rVV10 gives Mn₂SSe₂ (R3̄m) a lattice constant a of 3.587 Å, a c of 26.51 Å, a calculated density of 5.057 g/cc, a mean nearest-neighbour (NN) spacing of 2.522 Å and a mean spacing of neighbouring layers of 8.838 Å.
DFT-r2SCAN gives Pt substituting for Ni in Ti2Ni2Zn3 (R-3m) (1 in 8) a lattice constant a of 4.252 Å, a c of 18.83 Å, an average distance from the dopant site to its 11 nearest neighbors of 2.683 Å and a relative change in mean atomic volume of 2.087 %.
DFT-r2SCAN gives the Pb_Bi defect in TlCu₂BiCl₆ (R3̄) (site fraction 1/4) a lattice constant a of 6.949 Å, a c of 21.41 Å, an average distance from the dopant site to its 6 nearest neighbors of 2.864 Å and a relative change in mean atomic volume of 0.933 %.
DFT-r2SCAN predicts that MnCoPt₆ (P4/mmm) (remark: not the ground state) has a lattice constant a of 3.882 Å and a c of 7.826 Å.
DFT-r2SCAN predicts that the Ni_Pt defect in Nb₆PtAg (Pm3̄) (site fraction 1/4) has a lattice constant a of 5.183 Å, an average distance from the dopant site to its 12 nearest neighbors of 2.842 Å and a relative change in mean atomic volume of -0.704 %.
DFT-r2SCAN predicts that CuNi5Te8 (I-4m2) has a lattice constant a of 7.583 Å and a c of 10.74 Å.
DFT-HSE06 gives Tl substituting for Cs (4-fold site) in Cs4In2S5 (P-1) (1 in 16) a lattice constant a of 8.058 Å, a cell length b of 9.822 Å, a c of 11.17 Å and a relative change in mean atomic volume of -0.174 %.
DFT-r2SCAN predicts that TaSnSe2 (P63/mmc) has a lattice constant a of 3.436 Å, a c of 18.47 Å, a calculated density of 8.048 g/cc, a mean nearest-neighbour (NN) spacing of 2.680 Å and a minimum distance between any two atoms of 2.587 Å. Experimentally, TaSnSe2 (P63/mmc) has a = 3.42, c = 18.38 Å (powder X-ray diffraction).
DFT-r2SCAN predicts that the Pd_Rh defect in Nb₅Ir₄Rh (P4/mmm) (site fraction 1/4) has a lattice constant a of 2.858 Å, a c of 19.36 Å, an average distance from the dopant site to its 12 nearest neighbors of 2.833 Å and a relative change in mean atomic volume of 0.153 %.
DFT-PBEsol predicts that the Cd_In defect in Heusler TmPd₂In (with 25% cadmium) has a lattice constant a of 6.664 Å, an average distance from the dopant site to its 8 nearest neighbors of 2.899 Å and a relative change in mean atomic volume of -0.251 %.
DFT-r2SCAN predicts that the Zr_Sc defect in ScCu₂O₄ (C2/c) (site fraction 1/4) has a lattice constant a of 7.682 Å, a cell length b of 9.387 Å, a c of 5.439 Å, an average distance from the dopant site to its 8 nearest neighbors of 2.226 Å and a relative change in mean atomic volume of 0.843 %.
DFT-r2SCAN gives Lu substituting for K in rhombohedral KNbO3 (R3m) (1 in 7) a lattice constant a of 5.660 Å, a c of 6.945 Å and a relative change in mean atomic volume of -1.215 %.
DFT-r2SCAN gives La₂AsSe (R3̄m) a lattice constant a of 4.349 Å and a c of 21.33 Å.
DFT-r2SCAN predicts that zinc monoxide (ZnO) (P3m1) has a lattice constant a of 3.242 Å and a c of 5.221 Å.
DFT-r2SCAN predicts that the Pb_Co defect in Heusler FeCo₂Ge (site fraction 1/16) has a lattice constant a of 5.810 Å, an average distance from the dopant site to its 8 nearest neighbors of 2.690 Å and a relative change in mean atomic volume of 5.701 %.
DFT-r2SCAN predicts that the Ca_Cu defect in Cu₂CdSiS₄ (Pmn2₁) (site fraction 1/8) has a lattice constant a of 7.824 Å, a cell length b of 6.507 Å, a c of 6.244 Å, an average distance from the dopant site to its 4 nearest neighbors of 2.700 Å and a relative change in mean atomic volume of 3.939 %.
DFT-r2SCAN gives the P_O defect in wurtzite beryllium monoxide (P6₃mc) (with 4.17% phosphorus) a lattice constant a of 2.727 Å, a c of 4.454 Å, an average distance from the dopant site to its 4 nearest neighbors of 1.987 Å and a relative change in mean atomic volume of 4.730 %.
DFT-PBEsol predicts that the C_O defect in Ba₂YSnO₆ (Fm3̄m) (with 16.7% carbon) has a lattice constant a of 8.614 Å, an average distance from the dopant site to its 2 nearest neighbors of 2.335 Å and a relative change in mean atomic volume of 4.030 %.
DFT-r2SCAN gives Na substituting for Ca (9-fold site) in Ca2MgAsSb (Cmc21) (1 in 12) a lattice constant a of 4.318 Å, a cell length b of 16.69 Å, a c of 7.773 Å, an average distance from the dopant site to its 9 nearest neighbors of 3.313 Å and a relative change in mean atomic volume of 0.186 %.
DFT-HSE06 predicts that the S_O defect (5-fold site) in Sr₂ZrO₄ (Pbam) (site fraction 1/16) has a lattice constant a of 6.059 Å, a cell length b of 10.64 Å, a c of 3.393 Å, a mean shortest interatomic distance from the doping site of 2.518 Å and a relative change in mean atomic volume of 4.744 %.
DFT-r2SCAN gives the O_N defect (site 2 of 4) in Ta₂WMo₃N₄ (P4mm) (site fraction 1/16) a lattice constant a of 3.019 Å, a c of 12.56 Å, an average distance from the dopant site to its 6 nearest neighbors of 2.249 Å and a relative change in mean atomic volume of 0.145 %.
DFT-r2SCAN predicts that the Sn_Sb defect (site 2 of 3) in Al₄B₂As₃Sb₃ (Cm) (site fraction 1/9) has a lattice constant a of 17.65 Å, a cell length b of 3.890 Å, a c of 8.020 Å, a mean shortest interatomic distance from the doping site of 2.245 Å and a relative change in mean atomic volume of -0.288 %.
DFT-r2SCAN gives the Pt_Ni defect in TiNiP (Pnma) (site fraction 1/8) a lattice constant a of 6.081 Å, a cell length b of 3.579 Å, a c of 6.940 Å, an average distance from the dopant site to its 4 nearest neighbors of 2.396 Å and a relative change in mean atomic volume of 2.258 %.
DFT-r2SCAN gives the Be_Si defect in β-NaFeO2-type magnesium silicon nitride (site fraction 1/8) a lattice constant a of 5.315 Å, a cell length b of 6.408 Å, a c of 4.971 Å, an average distance from the dopant site to its 4 nearest neighbors of 1.770 Å and a relative change in mean atomic volume of 0.039 %.
DFT-r2SCAN predicts that Pb4SSe2Te (Cmmm) has a lattice constant a of 8.785 Å, a cell length b of 12.43 Å and a c of 4.396 Å.
DFT-r2SCAN predicts that Sc7P3 (P63mc) has a lattice constant a of 8.968 Å and a c of 5.684 Å.
DFT-r2SCAN predicts that Sb substituting for P (next to 3 Al and 1 In) in InAl5N3P3 (P3m1) (1 in 12) has a lattice constant a of 3.607 Å, a c of 16.80 Å, an average distance from the dopant site to its 4 nearest neighbors of 2.672 Å and a relative change in mean atomic volume of 1.022 %.
DFT-r2SCAN gives W3Si5C8 (Cm) a lattice constant a of 19.81 Å, a cell length b of 3.184 Å and a c of 5.883 Å.
DFT-r2SCAN predicts that the Cu_Sn defect in Cu3Au-type Pt₃Sn (with 12.5% copper) has a lattice constant a of 4.005 Å, an average distance from the dopant site to its 12 nearest neighbors of 2.789 Å and a relative change in mean atomic volume of -1.500 %.
DFT-r2SCAN gives Sc4STe5 (P-1) a lattice constant a of 4.013 Å, a cell length b of 8.190 Å and a c of 9.032 Å.
DFT-r2SCAN predicts that the Ta_Ti defect (site 2 of 2) in Zr₂Ti₃C₅ (Immm) (site fraction 1/15) has a lattice constant a of 3.175 Å, a cell length b of 4.518 Å, a c of 15.89 Å, an average distance from the dopant site to its 6 nearest neighbors of 2.210 Å and a relative change in mean atomic volume of 0.320 %.
DFT-PBEsol gives a (001) slab of TaPt₂ (film thickness ca. 8 Å, Miller–Bravais indices {11-20} in the underlying hexagonal lattice) a lattice constant a of 4.494 Å, a cell length b of 4.911 Å, a mean nearest-neighbour (NN) spacing of 2.606 Å and a thickness t measured between outermost atomic centres of 7.131 Å.